DFT results

In2GaAlAs4 (#25) ((100)-plane biaxial strain: -0.8%) was studied in HSE06, where its computed smallest valence-to-conduction band gap at the same k-point equals 1.156 eV.
Within PBE+U, Gd2Rh5B4 (#69) is found to have a maximum spin magnetic moment on a single atom of 6.960 μ_B.
Within rev-vdW-DF2, Hf2SnGeO8 (#65) (+1.5% biaxial (010) strain at constant perpendicular cell length) is found to have an orientationally averaged effective hole mass (harmonic average) of 1.809 m0.
Within PBEsol, LaAl2Ge2 (#164) ((0001)-plane biaxial strain: +1.5%) is found to have a volume of 22 Å3/atom. When unstrained LaAl2Ge2 (P-3m1) is measured, the volume is 22.43 Å³/atom (diffraction).
Within PBE, BiFe2AlO6 (#146) ((0001)-plane biaxial strain: -2.4%) is found to have a volume of 11 Å3/atom.
Within PBEsol, In2Al5P2Sb5 (#8) (in the unit cell of In2Ga5P2Sb5) is found to have a computed band gap Eg of 0.3 eV.
ordered Zr0.5Ti0.5O2 (#166) was studied in MACE-MPA-0 (machine-learned potential), where its ΔHf equals -3.2 eV atom⁻¹. In the lab, ZrTiO4 (alloy, Pbcn) shows a formation enthalpy of -2024 kJ/mol (298 K, oxide-melt solution calorimetry).
Within EAM (force field), Mo6Co7 (R-3m) (+0.8% biaxial strain in the (0001) plane) is found to have a volume of 14 Å3/atom. Measurements on unstrained Mo6Co7 (R-3m) find a volume of 12.90 Å³/atom (diffraction).
CSi3 (#115) was studied in MACE-MPA-0 (machine-learned potential) (remark: doubtful: it relaxed to a cell whose proportions differ from the given one's by over 8%), where its volume equals 14 Å3/atom.
Within PBEsol, NaLiCu2Se2 (#71) ((001)-plane biaxial strain: +2%) is found to have a volume of 25 Å3/atom.
Within PET-OMat-S (machine-learned potential), Sr3Mo2O9 (#167) (at 1.5 gigapascals) is found to have a volume of 13 Å3/atom.
Within r²SCAN, Sr2HfZrO6 (I4/m) is found to have an effective mass of electrons of 0.67 m0.
iron triantimonide (#204) (in the unit cell of RhSb3) was studied in PBEsol, where its net spin moment equals 0.2 μB/atom.
Within rSCAN, BaPO3 (P21/c) is found to have an orientationally averaged effective hole mass (harmonic average) of 3.089 m0.
PbHgZnS3 (#156) was studied in PBE0@PBE, where its computed smallest valence-to-conduction band gap at the same k-point equals 2.323 eV.
Within PBEsol, cobalt ferrite (#227) ((001)-plane biaxial strain: +1%) is found to have a density of electronic states g(E) within roughly 0.4 eV on either side of the Fermi level of 0.813 states/eV per atom, a near-EF spin polarization of -91.67 %, a maximum spin magnetic moment on a single atom of 2.201 μ_B, an elastic strain energy of 1.059 meV atom⁻¹ and an average in-plane stress (tensile positive) of 1.939 GPa.
Within PBEsol, KLaZr2O6 (#121) ((001)-plane biaxial strain: -3.6%) is found to have an orientationally averaged effective hole mass (harmonic average) of 1.284 m0, an elastic strain energy of 34.68 meV atom⁻¹ and an average in-plane stress (tensile positive) of -11.43 GPa.
ordered W0.75Mo0.25S2 (#25) (-1.5% biaxial (010) strain at constant perpendicular cell length) was studied in GFN1-xTB (tight binding), where its orientationally averaged effective hole mass (harmonic average) equals 0.776 m0, its elastic strain energy equals 5.683 meV atom⁻¹ and its average in-plane stress (tensile positive) equals -3.658 GPa.
HfCrN2 (#44) was studied in PBE, where its ΔHf equals -0.9 eV atom⁻¹.
Mn6ZnGeC2 (P4/mmm) was studied in PBE, where its density of electronic states g(E) within roughly 0.2 eV on either side of the Fermi level equals 0.721 states/eV per atom, its near-EF spin polarization equals -37.78 % and its maximum spin magnetic moment on a single atom equals 1.494 μ_B.
Within PBEsol, zinc telluride (#186) ((0001)-plane biaxial strain: -1%) is found to have an a-axis length of 4.248 Å, a lattice constant c of 21.18 Å, a density of 5.808 g/cm³, a mean nearest-neighbor separation of 2.614 Å, a smallest first-neighbour distance of zinc of 2.614 Å and a first-shell Zn bond distance (max.) of 2.631 Å. In the lab, unstrained ZnTe (cubic, F-43m) shows a density of 5.67 g/cm³ (single crystal).
Within r²SCAN, NbO2 (I41/amd) (+0.5% uniaxial strain along [110]) is found to have an average strain perpendicular to the loading direction of -0.180 %.
MnFe3 (#10) was studied in PBEsol, where its ΔHf equals 0.0 eV atom⁻¹.
Within LDA, CHf2O6 (C2) is found to have an orientationally averaged effective hole mass (harmonic average) of 2.774 m0.
Within PBEsol, SbAlNP (#156) is found to have a volume of 19 Å3/atom.
Within PBE, monoclinic zirconium(IV) oxide (#14) ((100)-plane biaxial strain: -0.8%) is found to have a volume of 12 Å3/atom. In the lab, unstrained ZrO2 (P21/c) shows a volume of 11.72 Å³/atom (diffraction).
Within EAM (force field), Al3Ni2 (R-3m) is found to have a volume of 14 Å3/atom.
ZrCo2H4 (#88) was studied in MACE-MPA-0 (machine-learned potential), where its incompressibility equals 167 GPa.
Fe2PtNi9 (#123) (-2% [100] uniaxial strain) was studied in PBE, where its net spin moment equals 1.0 μB/atom.
4H-germanium ((10-10)-plane biaxial strain: +2.25%) was studied in PBEsol (remark: without LO-TO splitting), where its top zone-centre optical mode equals 282 cm^-1. Experiment gives unstrained Ge (diamond, Fd-3m) a highest zone-centre phonon of 300.7 cm⁻¹ (single crystal, 298 K, Raman scattering).
Within PBEsol, InAlO3 (#160) (in the unit cell of GaAlO3) is found to have an elastic constant C33 of 514.3 GPa, an elastic constant C44 of 127.1 GPa, a VRH Poisson's ratio of 0.372, a longitudinal wave speed cL in a polycrystal of 8.351 km s⁻¹, a transverse elastic wave velocity in the polycrystal of 3.769 km s⁻¹ and an elastic Debye temperature θD of 595.7 K.
Within PET-OMat-S (machine-learned potential), Cu3NbS2Te2 (#35) is found to have a shear modulus (VRH average) of 17.42 GPa and a Hill Young's modulus EH of 48.00 GPa.